Computed values

wolframite-type InTaO4, -0.5% isotropic strain within the (001) plane by HSE06 hybrid DFT -> mean atomic volume 12.0 A^3/atom; vs measured: unstrained InTaO4 (P2/c): volume = 11.98 Å³/atom (diffraction)
La3CuGeSe7 (P63) by r2SCAN+D3(BJ) -> mean atomic volume 25.4 A^3/atom; vs measured: volume = 25.46 Å³/atom (diffraction)
Sc3AuZn3Si2 (P-62m) by DFT-LDA -> mean atomic volume 16.1 A^3/atom
CaGa2SiN4 (I-42m), P = 3 GPa by DFT (PBEsol) -> mean atomic volume 11.4 A^3/atom
HfTi3Ge2 (I4mm) by vdW-DF3-opt2 -> mean atomic volume 16.7 A^3/atom
Y3CuAl3Ge2 (P-62m) by r2SCAN meta-GGA -> mean atomic volume 19.6 A^3/atom
GaAl2P3 (P3m1), +1% uniaxial strain along [0001] by DFT-LDA -> mean atomic volume 20.2 A^3/atom
Ca2MgPd2 (Immm) by PET-OMAD-S (machine-learned potential) -> mean atomic volume 22.0 A^3/atom
Ga2AlP3 (P3m1) by CHGNet 0.3.0 (machine-learned potential) -> mean atomic volume 20.9 A^3/atom
VCu2 (Cmcm) by DFT (PBEsol) -> mean atomic volume 11.9 A^3/atom
CoSb2 (I4/mcm) by MS-B86bl -> mean atomic volume 18.9 A^3/atom
HfPtO4 (I41md) by MS-B86bl -> mean atomic volume 11.9 A^3/atom
NaPt2Te3 (R-3m) by r2SCAN+SOC -> mean atomic volume 28.2 A^3/atom
Fe2Ga2Si (C2/m) by SevenNet-0 (machine-learned potential) -> mean atomic volume 13.4 A^3/atom
YNbGa (P4/nmm) by DFT (PBEsol) -> mean atomic volume 21.1 A^3/atom
B5N2P2As (Imm2) by DFT (PBEsol) -> mean atomic volume 9.4 A^3/atom